Formula  Symmetry  lab value  Theory  Result
Y4PI5  C2/m  -  r2SCAN+rVV10  CIE 1976 lightness 63; colour parameter a* -6; b* value 21; chroma (C*$_{ab}$) 22
C$_{12}$H$_{10}$CdN$_6$O$_3$  P$\bar{1}$, triclinic  -  r2SCAN+rVV10  m*$_h$,a 9.3 m₀; hole mass 13° off [01$\bar{1}$] 18 m₀; hole mass 12° off [011] 39 m₀
ErNpO6Sr  P-31c  -  r2SCAN  hole effective mass m$_h$* in the (001) plane 7.2 m₀; hole effective mass along the c axis 3.2 m₀
Ca3Ag11  Immm  -  r2SCAN  Drude plasma energy ħΩ_p 4.98 eV; Fermi-surface rms average of v$_F$ 7.83 ×10⁵ m/s; product of electrical resistivity ρ and carrier mean free path λ 16.5 ×10⁻¹⁶ Ω m²; minimum plasma frequency 4.85 eV; plasma frequency along the direction where it is highest 5.19 eV; product of resistivity and electron mean free path along the most favourable axis 15.0 ×10⁻¹⁶ Ω m²
V$_2$CoPt  P4/mmm, tetragonal  -  r2SCAN  absorptive part of the interband relative permittivity at 0.5 eV 24; absorptive part of the interband relative permittivity at 0.75 eV 40; absorptive part of the interband relative permittivity at 1 eV 43; absorptive part of the interband relative permittivity at 1.25 eV 46; absorptive part of the interband relative permittivity at 1.5 eV 45; absorptive part of the interband relative permittivity at 2 eV 33
KSmSe$_4$  P4/nbm, tetragonal  -  r2SCAN+rVV10 shifted to the HSE06 gap  n$_o$(589 nm) 3.14; refractive index for 589 nm light polarised parallel to the c-axis 2.38
CeCrPO  P4/nmm, tetragonal  -  r2SCAN  principal EFG component V$_{zz}$ at the O site 0.68 ×10²¹ V/m²; EFG asymmetry parameter η at the O site 0.03; magnitude of the O quadrupole coupling constant 0.424 MHz; highest ν$_{NQR}$(O) 0.127 MHz
perovskite manganese titanate  -  MnTiO3 (R-3): ordered moment = 4.529 μB (for Mn, 5 K, neutron powder diffraction)  HSE06  magnitude of the largest Mn magnetic moment within atomic spheres 4.20 μ_B
LiTi$_3$Se$_6$  P$\bar{3}$m1, trigonal  -  r2SCAN+rVV10  elastic stiffness constant C$_{11}$ 112 GPa; elastic stiffness constant C$_{13}$ 14.1 GPa; elastic stiffness constant C$_{33}$ 55.0 GPa; elastic stiffness constant C$_{44}$ 17.5 GPa; elastic stiffness constant C$_{14}$ 3.9 GPa
Nb$_2$PdAu  Cmmm, orthorhombic  -  r2SCAN  shear modulus 83.6 GPa; Young modulus 220 GPa; Poisson's ratio ν 0.32; calculated density 12.2 g/cm3; bulk modulus 200 GPa; A$_U$ 1.8
CaCo6P4  P-6m2  -  r2SCAN  incompressibility 190 GPa
LaRuGa$_4$  Pmma, orthorhombic  -  r2SCAN  ρλ along the worst axis 26.5 ×10⁻¹⁶ Ω m²